Computed values

| formula | space group | case | experiment | theory | remark | result |
|---|---|---|---|---|---|---|
| Mg$_2$SSe | P3m1 | - | - | BLYP | - | mean atomic volume 26.1 Å³/atom |
| LiMg$_2$Ag | Fm$\bar{3}$m | - | - | vdW-DF-C09 | - | electronic DOS in a window of about ±0.2 eV centered on the Fermi energy 0.335 states/eV per atom; average band velocity magnitude at E$_F$ 10.51 10⁵ m/s; G$_H$ 28.86 GPa; polycrystalline Young's modulus (Hill) 72.47 GPa; C11 67.12 GPa; C12 40.50 GPa |
| CsZnVO4 | Pna21 | - | - | PBE+U | - | maximum site-projected spin moment 0.000 Bohr magnetons |
| RbKMnF$_4$ | I4mm | ε$_{biax}$ = +1.5% in the (100) plane | - | DFT-PBE | - | orientationally averaged effective hole mass (harmonic average) 1.242 m_e; maximum site-projected spin moment 4.464 Bohr magnetons; strain energy 1.478 meV/atom; average in-plane normal stress (+ tensile, − compressive) 1.081 GPa |
| Ga$_2$AlPAs$_2$ | P3m1 | ε$_{biax}$ = -0.75% in the (11$\bar{2}$0) plane | - | DFT (LDA) | doubtful | electron effective mass m* 0.07 m_e |
| ThBiTe | P4/nmm | - | - | DFT-r2SCAN | - | mean atomic volume 31.5 Å³/atom |
| YAlO$_3$ (yttrium orthoaluminate) | R32 | - | - | SCAN | without LO-TO splitting | highest phonon wavenumber at q = 0 (without LO–TO splitting) 721 1/cm |
| InTi$_2$N | P6$_3$/mmc | - | density = 6.54 g/cm³ (theoretical density from lattice parameters), a = 3.074, c = 13.975 Å (powder XRD) | DFT-PBE | - | density 6.408 g/cm^3; mean NN distance 2.325 Å; a-axis lattice constant 3.092 Å; c 14.06 Å; ⟨d⟩ from the Ti site to its 3 NNs 2.103 Å |
| SnSiC$_2$ | P$\bar{4}$m2 | cell parameters taken from GeSiC$_2$ | - | DFT-PBEsol | - | calculated VBM–CBM gap 1.02 eV |
| B2 cesium auride | - | at a pressure of 2 GPa | - | DFT (LDA) | - | electron effective mass m* 0.21 m_e |
| PdMg$_2$ | Fm$\bar{3}$m | - | - | DFT-PBE | without LO-TO splitting | highest phonon wavenumber at q = 0 (without LO–TO splitting) 249 1/cm |
| TaN (tantalum nitride) | P6$_3$/mmc | - | TaN (P-6m2): bulk modulus = 369 GPa (powder, synchrotron XRD in a diamond anvil cell to 41 GPa) | PET-OMat-S (machine-learned potential) | - | bulk modulus B 337 GPa |